Simulation summary

DFT-PBEsol run on trigonal Ge2Si [P3m1, trigonal] finished: volume per atom = 21.9 Å³/atom
rev-vdW-DF2 run on monoclinic ordered InP0.8As0.2 [Cm, monoclinic], point defect Ge_P (site 3 of 4), substituted fraction x = 1/12 (remark: doubtful: it includes the strain energy of another functional's geometry) finished: energy of substitution = 1.18 eV
DFT-PBE run on wurtzite InSb, (11-20)-oriented surface, d_slab = 9.4 Å finished: conduction band minimum below the vacuum level = 3.84 eV; vs observed: InSb (zincblende, F-43m): electron affinity = 4.59 eV (298 K)
r2SCAN+D3(BJ)-ATM run on monoclinic Zn2CdSTe2 [Cm, monoclinic], neutral point defect V_Te (next to 2 Cd and 2 Zn), 36-atom cell, chemical potentials of the pure elements (remark: doubtful: it includes the strain energy of another functional's geometry) finished: formation energy E_f = 2.51 eV
hybrid DFT (HSE06) run on MnPS3 [C2/m] (remark: not the ground state) finished: largest local magnetic moment (spin contribution) = 4.499 μ_B; vs observed: ordered moment = 4.43 μB (monoclinic layered, antiferromagnetic, for Mn, neutron powder diffraction)
DFT-PBEsol run on trigonal AlGaInP3 [P3m1, trigonal], (11-20)-oriented surface, d_slab = 4.0 Å finished: ionization energy = 5.67 eV
DFT-PBEsol run on Pt4Te3SSe4, sheet (remark: doubtful) finished: conduction band minimum below the vacuum level = 4.01 eV
DFT-PBE run on tetragonal ordered Ga0.5Al0.5Sb [P-4m2, tetragonal] finished: Hill shear modulus = 29.29 GPa, modulus of elasticity (Hill average) = 73.09 GPa, C11 = 92.36 GPa, C12 = 18.36 GPa, C13 = 34.23 GPa, C33 = 76.04 GPa